Benchmark for ErAgW2O8 (C2/m)

Volume. Calculations give 12.48 Å³/atom with DFT (r2SCAN) and 12.61 Å³/atom with hybrid DFT (HSE06). Measurements give 12.60 Å³/atom (diffraction).